| Compound | Symmetry | System | experiment | Theory | Remark | Result |
|---|---|---|---|---|---|---|
| ordered MgSn0.5Si0.5N2 | I-4 | -0.8% uniaxial deformation along [001] | - | DFT (PBE) | - | static dielectric constant 9.7 |
| Al2ScIn3N6 | P31m | - | - | DFT (PBEsol) | - | calculated density 5.434 g/cm³; mean nearest-neighbor separation 1.983 Å; lattice parameter a 5.857 Å; c-axis lattice parameter 5.426 Å; average distance from the In site to its 4 nearest neighbors 2.125 Å |
| ZrHfAs3Se | P4mm | - | - | PET-OMat-S (machine-learned potential) | - | lowest zone-centre optic mode frequency (negative when imaginary) 88.96 cm^-1 |
| Ge3Si | P-4m2 | - | - | rSCAN | - | theoretical Eg 0.55 eV |
| tetragonal SnO | - | - | volume 18.13 Å³/atom (296 K, diffraction) | DFT-LDA | - | volume 16.9 Å^3/atom |
| Tl2TeCl6 | Fm-3m | +1% uniaxial deformation along [001] | - | GW (G₀W₀@PBE) | - | theoretical Eg 3.31 eV |
| Zn2SrAs2 | P4/nmm | - | - | DFT (PBEsol) | - | ΔHf -0.49 eV per atom |
| NiPtFeMn | Pmmm | -1.5% uniaxial deformation along [001] | - | DFT (PBEsol) | - | lattice parameter a 3.660 Å; unit cell dimension b 3.682 Å; c-axis lattice parameter 3.625 Å; calculated density 12.39 g/cm³; mean nearest-neighbor separation 2.576 Å; min. Pt–1NN distance 2.576 Å |
| YPtGa | P-62m | - | - | PET-OMat-S (machine-learned potential) | - | volume 19.9 Å^3/atom |
| ordered Sc0.5Al0.5N | P-3m1 | - | - | DFT-LDA | - | theoretical Eg 0.20 eV |
| WVTiN3 | P3m1 | - | - | DFT (PBEsol) | - | theoretical Eg 0.00 eV |
| PbWO5 | Pm | - | - | PBE0 | - | theoretical lowest direct bandgap 3.587 eV |
| Fe3C | Pnma | -2.4% biaxial strain in the (001) plane | unstrained Fe3C (Pnma): volume 9.67 Å³/atom (120 K, diffraction) | DFT (PBEsol) | - | volume 8.8 Å^3/atom |
| Ga7P5As2 | R3m | (10-10) in-plane biaxial strain of +3% | - | SevenNet-0 (machine-learned potential) | - | strain energy Es 14.04 meV/atom; mean in-plane stress σ∥ (positive = tensile) 3.433 GPa |
| Ga3In2AlN6 | Cm | +1% uniaxial deformation along [100] | - | DFT-LDA | - | theoretical lowest direct bandgap 1.159 eV |
| ZrHf2CN2 | P3m1 | - | - | DFT (PBE) | - | volume 12.2 Å^3/atom |
| CuCs2SbF6 | P4/mmm | - | - | DFT (PBEsol) | - | B0 28 GPa |
| cubic TiSrO3 | Pm-3m | (001) in-plane biaxial strain of +2% | unstrained TiSrO3 (Pm-3m): band gap 3.2 eV (298 K) | GW (G₀W₀@LDA) | - | theoretical Eg 3.32 eV |
| HfZrGe2O8 | I-4 | - | - | DFT (PBE) | doubtful: it includes the strain energy of another functional's geometry | ΔHf -2.52 eV per atom |
| CdZnSe2 | R3m | - | - | DFT (PBE) | - | volume 26.6 Å^3/atom |
| Bi2SSeTe | R3m | +0.5% biaxial strain in the (0001) plane | - | PBE+D3(BJ) | - | out-of-plane strain normal to (0001) -0.588 % |
| Bi2W3Zr3 | R32 | - | - | DFT (PBE) | - | volume 20.1 Å^3/atom |
| V2LaKO6 | P4/mmm | - | - | WC | doubtful | near-EF spin polarization 36.01 % |
| K2SiF6 | Fm-3m | - | optical gap 9.6 eV (powder, 7.3 K, exciton peak in synchrotron VUV luminescence excitation spectrum) | HSE06@PBE | - | theoretical Eg 10.44 eV |